Calculated properties

According to optB86b-vdW, the (110) face of orthorhombic PdTi martensite (9.6 Å thick layer) (remark: doubtful: it includes the strain energy of another functional's geometry) has a surface energy γ of 2.08 J/m^2.
At the GGA-PBE level, the (110) face of anatase-type ZrO₂ (5.6 Å thick layer) shows a calculated lowest direct bandgap of 4.093 eV. Experiment gives bulk ZrO2 (monoclinic, P21/c) a smallest direct gap of 5.3 eV (electron energy loss spectroscopy).
According to WC, the (100) face of Al₄Ba in I4/mmm, tetragonal (9.0 Å thick layer) has a calculated band gap E_g of 0.00 eV.
At the MACE-MPA-0+D3(BJ) (machine-learned potential) level, the (11-20) face of In₅P₂As₃ in R3m, rhombohedral (8.5 Å thick layer) shows a surface energy γ of 0.68 J/m^2.
At the vdW-DF-C09 level, WMoS2Te2 in Cm shows a harmonic mean of the directional hole effective masses of 0.856 m₀.
At the GGA-PBEsol level, the neutral point defect W_Ti (site 1 of 2) in Ti₂WNbO₈ in Cm, monoclinic (pure-element reservoirs, 36-atom supercell) shows a defect formation energy of 4.08 eV.
At the r²SCAN level, the (11-20) face of GaInAs₂ in P3m1, trigonal (10.3 Å thick layer) shows a surface energy γ of 0.50 J/m^2.
According to GGA-PBEsol, the (001) face of galena (PbS) in Fm-3m, cubic (9.0 Å thick layer) has a surface energy γ of 0.32 J/m^2.